DFT results

1. AlAs in P4$_{2}$/mnm: LDA mean atomic volume 23 Å3/atom [experimental value: AlAs (F-43m): volume = 22.67 Å³/atom (diffraction)]
2. LaCu2InO4 in P-3m1: HISS+SOC Θ$_{D}$ (elastic) 293.6 K
3. Li$_{2}$TlPO$_{4}$ in I$\bar{4}$2m, -0.5% [100] uniaxial strain: LDA+SOC (remark: without LO-TO splitting) maximum zone-center phonon frequency (no LO-TO splitting) 984 cm⁻¹
4. Hf$_{2}$Zr$_{2}$Al$_{3}$ in P6/mmm: HISS lowest zone-center optical phonon frequency (negative if imaginary) 116.9 cm⁻¹
5. paramontroseite VO2 in Pnma, +1.8% shear strain between [001] and [100]: BEEF-vdW density of states within about 0.4 eV of the Fermi energy 0.533 states/eV per atom, spin polarisation near the Fermi level 96.91 %, largest atomic spin magnetic moment 1.069 μB, strain energy per atom 0.510 meV per atom, shear stress τ 0.822 GPa
6. Zn$_{2}$TeSe in Cm: PBEsol average nearest-neighbor distance around Se (CN = 4) 2.490 Å, average nearest-neighbor distance around Te (CN = 4) 2.619 Å
7. Sb$_{3}$Al$_{2}$N$_{5}$ in I$\bar{4}$m2: r2SCAN density of states within about 0.2 eV of the Fermi energy 0.216 states/eV per atom
8. Sr$_{4}$CaS$_{5}$ in I4/mmm: r2SCAN static relative permittivity 11
9. CaCuTeF in P4/nmm, ε$_{biax}$ = +1.5% in the (001) plane, all other strains zero: PBEsol+SOC calculated band-gap energy 1.4 eV
10. Sr8N4Se in F-43m: PBEsol calculated band-gap energy 0.5 eV
11. FeIrSi8 in Cmmm: PBEsol volumetric mass density 5.295 g/cc, mean nearest-neighbour distance 2.307 Å, a-axis length 5.390 Å, lattice constant b 10.28 Å, c-axis length 5.350 Å, avg. NN distance at the Ir site (8 neighbors) 2.422 Å
12. Cs$_{2}$SrF$_{4}$ in I4/mmm: PBEsol (remark: without LO-TO splitting) maximum zone-center phonon frequency (no LO-TO splitting) 360 cm⁻¹
13. Au$_{2}$Al$_{2}$Se$_{3}$Te in C2, pressurized to 2 GPa: mTASK calculated band-gap energy 2.3 eV
14. CsRbCaI4 in I4mm: r2SCANh calculated band-gap energy 4.8 eV
15. Mg3Sb2O8 in R-3m: PBEsol (remark: doubtful) orientationally averaged effective hole mass (harmonic average) 0.812 m₀
16. Sn$_{2}$HfGeN$_{4}$ in Cm: r2SCAN lowest zone-center optical phonon frequency (negative if imaginary) 86.47 cm⁻¹
17. BaSrPt$_{2}$As$_{2}$ in P$\bar{3}$m1: MACE-MPA-0 (machine-learned potential) lowest zone-center optical phonon frequency (negative if imaginary) 49.23 cm⁻¹
18. Sc2Te3 in C2/c: PBEsol calculated band-gap energy 0.0 eV
19. TiTaMo$_{2}$Ge$_{2}$ in P4mm: LDA heat of formation -0.3 eV per atom
20. Al$_{2}$Se$_{5}$ in I4/m: HSE06 calculated band-gap energy 2.4 eV
21. Zr$_{3}$SSe$_{5}$ in P31m: HSE06+D3 a-axis length 6.499 Å, c-axis length 6.278 Å, volumetric mass density 5.066 g/cc, mean nearest-neighbour distance 2.624 Å, average nearest-neighbor distance around Zr (CN = 6) 2.661 Å
22. MgAl$_{2}$O$_{4}$ spinel: r2SCAN static relative permittivity 8 [experimental value: static permittivity = 8.25 (spinel, 0.03 K, coplanar waveguide resonator frequencies)]
23. L11 CuNi in R-3m: TM density of states within about 0.2 eV of the Fermi energy 0.892 states/eV per atom, mean magnitude of the group velocity on the Fermi surface 3.384 10⁵ m/s, largest atomic spin magnetic moment 0.061 μB
24. AlNbO$_{4}$ in F$\bar{4}$3m: r2SCAN lowest zone-center optical phonon frequency (negative if imaginary) 43.03 cm⁻¹